{"compound": "IrCoPbO₆", "space_group": "P3̄1m", "method": "PBEsol", "remark": "doubtful", "volume [Å³/atom]": 11.8}
{"compound": "FeAu5", "space_group": "Cmmm", "method": "PBEsol", "remark": "not the ground state", "volume [Å³/atom]": 16.3}
{"compound": "potassium lutetium sulfide", "space_group": "R3̄m", "method": "PBEsol+D3", "volume [Å³/atom]": 23.5, "measured": "volume 24.61 Å³/atom (301 K, diffraction)"}
{"compound": "WPtNi₂Al₄", "space_group": "R3m", "system": "+2.25% uniaxial strain along [11-20]", "method": "r2SCAN+rVV10", "volume [Å³/atom]": 13.3}
{"compound": "Zn₃CdSi₄As₆Sb₂", "space_group": "P1", "method": "PBEsol", "volume [Å³/atom]": 23.4}
{"compound": "zinc selenide", "space_group": "R3m", "method": "r2SCAN", "volume [Å³/atom]": 22.7, "measured": "ZnSe (F-43m): volume 22.76 Å³/atom (diffraction)"}
{"compound": "Au₄Zn", "space_group": "I4/mmm", "method": "PBEsol", "volume [Å³/atom]": 16.3}
{"compound": "Mg₄Ti₄FeRu₃Ni₄", "space_group": "P4̄3m", "method": "r2SCAN", "volume [Å³/atom]": 13.6}
{"compound": "magnesium germanium nitride", "space_group": "R3̄m", "system": "+0.5% uniaxial strain along [1-100]", "method": "WC", "volume [Å³/atom]": 9.8}
{"compound": "Ag₃NbSeTe₃", "space_group": "Ima2", "method": "MACE-MPA-0 (machine-learned potential)", "volume [Å³/atom]": 33.1}
{"compound": "U₄Te₃O₄", "space_group": "I4/mmm", "system": "+4.5% uniaxial strain along [001]", "method": "PBEsol", "volume [Å³/atom]": 19.3}
{"compound": "Sr₂NiO₄", "space_group": "I4/mmm", "system": "spins alternating (101) planes", "method": "PBEsol", "volume [Å³/atom]": 12.5}
{"compound": "CH₃Cl", "space_group": "Cmc2₁", "method": "r2SCAN+D3(BJ)", "volume [Å³/atom]": 11.4}
{"compound": "LiMgFeO₃", "space_group": "Imm2", "system": "-0.75% uniaxial strain along [001]", "method": "r2SCAN", "volume [Å³/atom]": 8.9}
{"compound": "Ba2BiTaO6", "space_group": "C2/m", "system": "-0.75% uniaxial strain along [001]", "method": "HSE06", "volume [Å³/atom]": 15.6}
{"compound": "Pb₄SSe₂Te", "space_group": "R3m", "method": "r2SCAN", "volume [Å³/atom]": 30.0}
{"compound": "CaAu₅Si₂", "space_group": "Immm", "system": "-1% uniaxial strain along [010]", "method": "PET-MAD-S 1.6 (machine-learned potential)", "volume [Å³/atom]": 19.0}
{"compound": "LiLa₂FeO₆", "space_group": "R3̄", "system": "-3% biaxial strain in the (11-20) plane", "method": "HSE06", "remark": "not the ground state", "volume [Å³/atom]": 10.8}
{"compound": "La₂Ir₃AlSi₄", "space_group": "P4̄m2", "system": "at 1.5 GPa", "method": "r2SCAN", "volume [Å³/atom]": 17.8}
{"compound": "Ba₂ZnBi₂", "space_group": "Ibam", "system": "+1.2% uniaxial strain along [010]", "method": "r2SCAN", "volume [Å³/atom]": 38.3, "measured": "unstrained Ba2ZnBi2 (Ibam): volume 36.96 Å³/atom (200 K, diffraction)"}
{"compound": "Fe3Ni5", "space_group": "R-3m", "system": "at 2.5 GPa", "method": "PBEsol", "volume [Å³/atom]": 10.5}
{"compound": "Si3CSe8", "space_group": "C2", "method": "r2SCAN", "volume [Å³/atom]": 29.5}
{"compound": "Ti₄CoNiAl₅", "space_group": "Pm", "system": "-1% biaxial strain in the (010) plane", "method": "r2SCAN", "volume [Å³/atom]": 15.1}
{"compound": "MgZr₂Pt₉", "space_group": "P4/mmm", "method": "HSE06", "volume [Å³/atom]": 15.8}